Calculated properties

With PET-OMAD-S (machine-learned potential), we obtain for MgBeGe2As4 [I-4] a formation energy of -0.16 eV/atom.
Calculations on SrZn2GaSi (strontium zinc gallium silicide) [I4mm] with LAK yield a calculated band gap of 0.00 eV.
Calculations on TaRu intermetallic [Cmmm] with DFT (PBEsol) yield a volume of 15.5 Å³/atom. Experimentally, TaRu (P4/mmm) has a volume of 15.79 Å³/atom (diffraction).
With PET-OMat-S (machine-learned potential), we obtain for KCoO2 (potassium cobalt oxide) [P4/nmm] ((001) in-plane biaxial strain of +2%) (remark: not the ground state) a lowest optical phonon at the zone centre (negative if imaginary) of 113.2 cm⁻¹.
Calculations on HfPt3S8 [P-3m1] (+3% biaxial strain in the (0001) plane, other dimensions held) with MACE-MPA-0+D3(BJ) (machine-learned potential) yield an energy relative to the unstrained cell of 23.18 meV/atom and a mean in-plane stress, positive in tension of 6.134 GPa.
With DFT (PBEsol), we obtain for YCu4Al intermetallic [F-43m] a lowest optical phonon at the zone centre (negative if imaginary) of 106.8 cm⁻¹.
With B3LYP, we obtain for TiPt2O6 (titanium platinum oxide) [P-31m] (constrained to the HfPt2O6 lattice) a calculated smallest direct gap of 2.518 eV.
With HSEsol, we obtain for WPtNi intermetallic [I4mm] a volume of 13.3 Å³/atom.